Computed values

* HfTa2NbC4 (Cmmm), +3% uniaxial strain along [100]: PBE atomic volume 11.7 Å³ per atom
* SnCrPb (C222): PBE atomic volume 23.0 Å³ per atom
* AlB5N6 (R32), biaxial ε_∥ = -2%, (0001) plane: PBE+D3(BJ) atomic volume 9.2 Å³ per atom
* high quartz (SiO2), biaxial ε_∥ = -1.5%, (11-20) plane: PBE atomic volume 14.0 Å³ per atom; vs measured: unstrained SiO2 (P6222): volume = 13.23 Å³/atom (diffraction)